First-principles data

At the r²SCAN+rVV10 level, K3Na2Se4I in R-3m shows a volume of 32.3 Å3/atom.
At the HSE level, NaSb in P212121 shows a volume of 30.7 Å3/atom. Experimentally, NaSb (P21/c) has a volume of 29.80 Å³/atom (diffraction).
According to r²SCAN, Ga3Ni2Lu13 in Immm (NSP calculation) has a volume of 24.5 Å3/atom.
At the GGA-PBE level, ZrBr in P21/m shows a volume of 27.2 Å3/atom. Measurements on ZrBr (R-3m) find a volume of 24.86 Å³/atom (diffraction).
According to r²SCAN, Al9Ni2Nb2Hf6 in P-6m2 has a volume of 16.7 Å3/atom.
According to r²SCAN, InNaF4 in P2/c has a volume of 13.8 Å3/atom.
According to r²SCAN+rVV10, BaSe11O23 in Pc has a volume of 15.1 Å3/atom.
At the GGA-PBE level, U5N4Te3 in P4/mmm shows a volume of 20.4 Å3/atom.
According to r²SCAN+U, Cr4Tl3O12 in R3 has a volume of 16.3 Å3/atom.
At the GGA-PBE level, TaFe3B2 in P6/mmm shows a volume of 10.0 Å3/atom.
According to r²SCAN+U, Mn2CaF10 in C2 has a volume of 14.4 Å3/atom.
According to r²SCAN, FeCuCs3O4 in C2/c has a volume of 20.7 Å3/atom.
At the r²SCAN level, PbMnO3 in P63mc shows a volume of 13.7 Å3/atom.
At the r²SCAN+U level, CuCrO(PO4) in C2/c shows a volume of 10.5 Å3/atom.
At the r²SCAN+rVV10 level, CdMg3S4 in P-43m shows a volume of 23.1 Å3/atom.
At the HSEsol level, CuLiO2 in P21/c shows a volume of 8.8 Å3/atom.
According to r²SCAN, Sn2KCs in P42/n has a volume of 50.4 Å3/atom.
At the r²SCAN level, NbLi3S4 in I-42m shows a volume of 21.8 Å3/atom.
According to r²SCAN+U, NpMnF7 in Imma has a volume of 18.9 Å3/atom.
According to GGA-PBE, zirconium(IV) selenide in P-3m1 has a volume of 28.7 Å3/atom.
According to GGA-PBEsol, Tl4CsBrF4 in P2/m has a volume of 24.7 Å3/atom.
According to r²SCAN+rVV10, AsTeI in C2/m has a volume of 31.9 Å3/atom.
At the DFT-LDA level, Ni2SiP3 in Pm shows a volume of 13.2 Å3/atom.
According to r²SCAN, Bi5ZnPr3 in P63/mcm has a volume of 29.8 Å3/atom.